| Crystal | Symmetry | System | measured | Functional | Remark | Result |
|---|---|---|---|---|---|---|
| MnCr2Se4 | P-1 | neutral Mn vacancy, 28-atom cell, from the pure elements | - | GGA-PBEsol | - | formation energy E_f 0.4 eV |
| tetragonal SmSF | P4/nmm, tetragonal | - | - | HISS | - | maximum local spin moment 4.939 μB |
| rhombohedral Sb₂S₂Se | R-3m, rhombohedral | As atom occupying a Se lattice site (AsSe), 1 of 7 replaced | Sb2S2Se (alloy, Pnma): band gap = 1.42 eV (film, optical transmission) | HSE06+D3(BJ) | - | computed largest energy gap near the Fermi level 0.867 eV; computed energy gap between occupied and unoccupied states 0.000 eV |
| cubic Fe₃As (iron arsenide) | Pm-3m, cubic | - | - | GGA-PBEsol | - | a 3.596 angstrom; crystal density 8.655 g/cm^3; ⟨d_NN⟩ 2.543 angstrom; smallest interatomic separation 2.543 angstrom |
| RbKZnGe | Amm2 | Pb substituting for K, 1 in 8 | - | GGA-PBEsol | doubtful | total spin moment m_s of the cell 0.499 μB; maximum local spin moment 0.108 μB |
| BaNiO2 | - | (100) film, about 14 Å thick, with Se for the outermost O | - | r²SCAN | - | total magnetic moment per atom 0.0 μB/atom |
| hexagonal Mn-Cu-Ga compound MnCuGa(10-10) surface | P-62m, hexagonal | film thickness 20.1 Å | - | mBEEF | doubtful: it includes the strain energy of another functional's geometry | E_surf 1.3 J/m2 |
| tetragonal TiWN (titanium tungsten nitride) | I4₁md, tetragonal | - | - | r2SCAN+SOC | - | heat of formation -0.8 eV atom⁻¹ |
| tetragonal Mg-Ce-Sn compound MgCe₆Sn | P4/mmm, tetragonal | - | - | PET-OMat-S (machine-learned potential) | - | volume per atom 28 Å³/atom |
| monoclinic Pb₃GeSe₄ | C2/m, monoclinic | - | - | rVV10 | - | heat of formation -0.3 eV atom⁻¹ |
| tetragonal UBiTe (uranium bismuth telluride) | P4/nmm, tetragonal | - | - | LDA | doubtful: it includes the strain energy of another functional's geometry | heat of formation -0.3 eV atom⁻¹ |
| LaScAl2 | Fm-3m | Y substituting for Sc, 1 in 8 | - | r²SCAN | - | a 7.222 angstrom; average of the 8 shortest interatomic distances from the doping site 3.174 angstrom; atomic volume change ΔΩ/Ω_0 1.204 % |
| TiTa2NbC4 | P4mm | (110) surface, 8.8 Å film | - | BEEF-vdW | doubtful: it includes the strain energy of another functional's geometry | E_surf 1.6 J/m2 |
| chalcopyrite MgGeAs₂ | - | Be atom occupying a Mg lattice site (BeMg), 1 of 10 replaced | - | r²SCAN | - | substitutional energy 1.0 eV |
| trigonal Co-Ag compound CoAg | P3m1, trigonal | - | - | HSE12 | - | N(E) within ~0.2 eV of E_F 0.202 states/eV per atom; DOS spin polarization near E_F -1.86 %; maximum local spin moment 2.281 μB |
| orthorhombic In₃Al₂N₂P₃(100) surface | Imm2, orthorhombic | film thickness 3.8 Å | - | HSE12s | - | electron affinity (EA) 3.9 eV |
| orthorhombic Li₂BF₅ | Fddd, orthorhombic | Si atom occupying a B lattice site (SiB), 1 of 4 replaced | - | SOGGA | - | computed largest energy gap near the Fermi level 2.921 eV; computed energy gap between occupied and unoccupied states 1.717 eV |
| monoclinic ZrNbNiP (zirconium niobium nickel phosphide) | P2₁/m, monoclinic | (010) facet, film thickness 7.1 Å | - | r2SCAN+rVV10 | - | work function Φ 3.9 eV |
| tetragonal BaAu₂SnSb (barium gold tin antimonide) | I-4m2, tetragonal | (100) facet, film thickness 7.1 Å | - | r²SCAN | - | ⟨d_NN⟩ 2.929 angstrom; slab thickness between the outermost nuclei 5.246 angstrom; smallest interatomic separation 2.731 angstrom |
| monoclinic Mg₂SeIBr | C2/m, monoclinic | - | - | r2SCAN+D3(BJ) | - | average nearest-neighbor distance around I (CN = 3) 2.877 angstrom; average nearest-neighbor distance around Br (CN = 3) 2.671 angstrom |
| monoclinic PtGeSb(001) surface | P2₁/c, monoclinic | film thickness 11.7 Å | - | r²SCAN | - | N(E) within ~0.2 eV of E_F 0.278 states/eV per atom |
| hexagonal Mg-Pt-Sn compound MgPtSn(10-10) surface | P-62m, hexagonal | film thickness 17.2 Å | - | MS-PBEl | - | work function Φ 4.4 eV |
| rhombohedral ScBr₃ (scandium bromide) | R-3, rhombohedral | two-dimensional structure, 2 layers thick | - | LDA | - | electron affinity (EA) 4.6 eV |
| Hf₂TaSSe₅ | - | neutral Se vacancy (VSe) (site 1 of 5) in a sheet, 27-atom cell, chemical potentials of the pure elements | - | r²SCAN | - | formation energy E_f 3.2 eV |
| monoclinic Sc₂NO(001) surface | C2/c, monoclinic | film thickness 8.9 Å | - | r²SCAN | - | N(E) within ~0.2 eV of E_F 0.301 states/eV per atom |
| double perovskite Ca₂ScOsO₆(010) surface | - | film thickness 11.2 Å | - | r2SCAN+D3(BJ)-ATM | not the ground state; doubtful: it includes the strain energy of another functional's geometry | E_surf 1.7 J/m2 |
| tetragonal Ag-Zn compound Ag₄Zn₃ | I4/mmm, tetragonal | neutral Ag vacancy (VAg) (site 1 of 2), periodic cell with 35 atoms | - | r2SCAN+D3(BJ)-ATM | doubtful | N(E) within ~0.4 eV of E_F 0.276 states/eV per atom |
| trigonal ZnSnWO₆ (zinc tin tungsten oxide) | P-31c, trigonal | - | - | GGA-PBEsol | - | bulk modulus B_0 191 GPa |
| HfCuSiAs | P4/nmm | (100) surface, 5.4 Å film | - | AM05 | - | N(E) within ~0.2 eV of E_F 0.729 states/eV per atom |
| triclinic ordered In₀.₅Ga₀.₅As₀.₃₇₅Sb₀.₆₂₅ | P1, triclinic | neutral Ga vacancy (VGa) (site 2 of 4), 32-atom cell, chemical potentials of the pure elements | - | MACE-MPA-0 (machine-learned potential) | - | formation energy E_f 1.5 eV |
| hexagonal CaRh₃Ge₂ (calcium rhodium germanide) | P6/mmm, hexagonal | - | - | HSEsol | - | computed energy gap 0.0 eV |
| orthorhombic Mg-Ir-Zn compound MgIrZn₂ | Fmmm, orthorhombic | - | - | r²SCAN | - | N(E) within ~0.4 eV of E_F 0.327 states/eV per atom |